vdW-DF-cx predicts that ordered Cd<sub>0.25</sub>Hg<sub>0.25</sub>Zn<sub>0.5</sub>S [P-42m] has a formation energy from the elements of -0.7 eV/atom.
HSE06 gives NiScMg [I4mm] a formation energy from the elements of -0.3 eV/atom.
MGGAC predicts that Ni<sub>5</sub>Ta [Cmmm] has a density of states N(E) averaged over approximately E<sub>F</sub> ± 0.2 eV of 0.780 states/eV per atom.
r²SCAN gives In<sub>2</sub>AgPS<sub>2</sub> [I-4m2] a harmonic average of the effective mass of holes over crystal directions of 0.258 m₀.
r²SCAN gives GaAl2B2Sb5 [R3m] (-1% uniaxial strain along [0001]) a total energy per atom referenced to zero strain of 1.071 meV/atom and a stress along the uniaxial loading direction (positive for tension) of -1.396 GPa.
r²SCAN predicts that Ag<sub>4</sub>NiCo [P4/mmm] has a ρ of 10.03 g/cm³, a mean NN distance of 2.700 Å, a lattice parameter a of 2.783 Å, a unit cell dimension c of 11.74 Å and a mean distance d<sub>avg</sub> of the 12 nearest atoms from the Ag site of 2.805 Å.
LDA gives PdRuTi<sub>4</sub> [P4/mmm] (-3% biaxial strain in the (001) plane) (remark: doubtful: the average over energy may be far from the value at the Fermi level itself, and can even change the other way) a density of states N(E) averaged over approximately E<sub>F</sub> ± 0.2 eV of 0.788 states/eV per atom.
PBEsol gives Sr2GaNbO6 [I4/m] a cell volume per atom of 12 A^3/atom.
HISS gives MoGe<sub>2</sub> [P6<sub>2</sub>22] a cell volume per atom of 15 A^3/atom. Experimentally, MoGe2 (Pnma) has a volume of 15.65 Å³/atom (diffraction).
SCAN predicts that Ni<sub>3</sub>Nb [P6<sub>3</sub>/mmc] has a density of states N(E) averaged over approximately E<sub>F</sub> ± 0.2 eV of 0.515 states/eV per atom.
PBEsol predicts that ZnBeTe<sub>2</sub> [R3m] (+1.5% biaxial strain in the (0001) plane) has a calculated band-gap energy of 1.9 eV.
PBEsol0 predicts that CuLaS<sub>2</sub> [Pmma] has a calculated band-gap energy of 1.7 eV.